Calculated properties

face-centered cubic Cu by PBE+D3(BJ) → average DOS within approximately ±0.2 eV of the Fermi level 0.293 states/eV per atom, avg. Fermi velocity v_F 11.07 10⁵ m/s
YPb3 [Pm-3m] by PW91 → ν_H 0.413, longitudinal acoustic velocity (polycrystalline average) 2.487 km s⁻¹, polycrystalline shear wave velocity 0.958 km s⁻¹, Debye temperature derived from elastic moduli 105.2 K
CdGeNSb [P3m1] by DFT (PBE) → volume per atom 23 Å3/atom
TiIr4Al [F-43m], on the lattice of TiCo4Al by r2SCAN meta-GGA → average distance from each atom to its closest neighbor 2.438 Å, average distance from the Ir site to its 6 nearest neighbors 2.308 Å
LaScB2Se6 [R-3], on the lattice of LaScB2S6 by r2SCAN meta-GGA → hole effective mass (harmonic mean over directions) 0.453 mₑ
tsumoite (BiTe), +0.8% biaxial strain in the (0001) plane by GFN1-xTB (tight binding) → volume per atom 31 Å3/atom [experiment: unstrained BiTe (P-3m1): volume = 33.89 Å³/atom (diffraction)]
cassiterite (SnO2), -1% biaxial strain in the (001) plane by DFT (PBE) → calculated min. direct gap 0.718 eV [experiment: unstrained SnO2 (P42/mnm): band gap = 3.6 eV (bulk)]
GeSe, freestanding sheet, -0.5% biaxial strain in its plane by HSE06 hybrid DFT (remark: doubtful) → ionisation energy 6.1 eV
Nb2W2As3P5 [Cm], +2% uniaxial strain along [010] by TPSS → calculated bandgap energy 0.0 eV
BaSrOS [P4/mmm] by DFT (PBE) → minimum optical phonon frequency ω_min at the Γ point (imaginary modes negative) -163.9 cm-1
LuSF [R-3m] by DFT (PBEsol) → volume per atom 18 Å3/atom [experiment: volume = 18.72 Å³/atom (diffraction)]
fluorite-type CoSi2 [Fm-3m], -0.8% biaxial strain in the (001) plane by r2SCAN meta-GGA (remark: without LO-TO splitting) → highest Γ-point phonon frequency 352 cm-1
ordered Ga0.5Al0.5N [P3m1], +1% biaxial strain in the (0001) plane by DFT (PBE) (remark: doubtful: it includes the strain energy of another functional's geometry) → energy difference ΔE with respect to the unstrained lattice -1.420 meV per atom
HfSi5C3Ge3 [P3m1] by PET-OMat-S (machine-learned potential) → minimum optical phonon frequency ω_min at the Γ point (imaginary modes negative) -80.79 cm-1
alpha-Ga2O3, -1.2% biaxial strain in the (0001) plane by LAK → calculated bandgap energy 4.1 eV [experiment: unstrained Ga2O3 (α, corundum, R-3c): band gap = 5.1 eV]
Eu2Hg6Al [C2/m] by PBE+U → formation energy from the elements -0.3 eV/atom